Computed values

Crystal, Symmetry, experiment, Method, Volume at 300 K with vibrations by r2SCAN [Å³ per atom]
monocalcium aluminate, P2₁/c, volume 12.76 Å³/atom (diffraction), "r2SCAN, at 300 K with vibrations", 12.64
Zn₂Sc₂O₅, R3m, -, "r2SCAN, at 300 K with vibrations", 12.31
LiCa₃Al₆O₁₂, P6₃mc, -, "r2SCAN, at 300 K with vibrations", 17.26
yttrium arsenate, P2₁/c, YAsO4 (I41/amd): volume 12.40 Å³/atom (diffraction), "r2SCAN, at 300 K with vibrations", 12.49
SiOS, I4₁/a, -, "r2SCAN, at 300 K with vibrations", 19.12
RhTaO₄, I4₁md, -, "r2SCAN, at 300 K with vibrations", 11.29
MnCu₃, P6₃/mmc, -, "r2SCAN, at 300 K with vibrations", 12.54
FeAl₃N₄, P6₃mc, -, "r2SCAN, at 300 K with vibrations", 10.82
MgZr(BO₃)₂, R-3, -, "r2SCAN, at 300 K with vibrations", 10.00
CaHf(BO₃)₂, R-3, -, "r2SCAN, at 300 K with vibrations", 11.35
Be₂GeO₄, Pc, -, "r2SCAN, at 300 K with vibrations", 9.40
AlSi₂As, P3m1, -, "r2SCAN, at 300 K with vibrations", 21.63
Cr₂ZrVO₆, R3, -, "r2SCAN, at 300 K with vibrations", 10.74
BaYbF₄, I4₁/amd, -, "r2SCAN, at 300 K with vibrations", 17.13
Li3Pd2Be13, P-6m2, -, "r2SCAN, at 300 K with vibrations", 9.82
cubic aluminum nitride, F-43m, AlN (P63mc): volume 10.43 Å³/atom (diffraction), "r2SCAN, at 300 K with vibrations", 10.53
CuBe₃AlO₅, R3m, -, "r2SCAN, at 300 K with vibrations", 8.11
Bi4As2Se3, P-3m1, -, "r2SCAN+rVV10, at 300 K with vibrations", 28.43
beryllium silicate, Pc, Be2SiO4 (R-3): volume 8.82 Å³/atom (diffraction), "r2SCAN, at 300 K with vibrations", 8.81
Th6Mn23-type Zr₆Fe₂₃, -, volume 13.77 Å³/atom (diffraction), "r2SCAN, at 300 K with vibrations", 14.12
CaIr₆Si₄, P-6m2, -, "r2SCAN, at 300 K with vibrations", 14.77
Li3Ag2F4, P-3m1, -, "r2SCAN, at 300 K with vibrations", 10.61
rutile chromium dioxide, -, volume 9.50 Å³/atom (diffraction), "r2SCAN, at 300 K with vibrations", 9.51
MgNi₂Ge, Fm-3m, -, "r2SCAN, at 300 K with vibrations", 12.71
InAlO₃, P6₃/mmc, -, "r2SCAN+rVV10, at 300 K with vibrations", 10.90
TiNiB, Cmcm, -, "r2SCAN, at 300 K with vibrations", 10.51
Al₃BS₆, P6₃, -, "r2SCAN, at 300 K with vibrations", 23.22
In3AlN4, I-42m, -, "r2SCAN+rVV10, at 300 K with vibrations", 14.11
zircon-type lutetium orthovanadate, I4₁/amd, "volume 12.80 Å³/atom (298 K, diffraction)", "r2SCAN, at 300 K with vibrations", 12.84
FeCoB2, Pmmn, -, "r2SCAN, at 300 K with vibrations", 7.97
Na3Bi, Fm-3m, -, "r2SCAN+rVV10, at 300 K with vibrations", 28.18
Hf₂Mn₃Co, P4₃32, -, "r2SCAN, at 300 K with vibrations", 15.61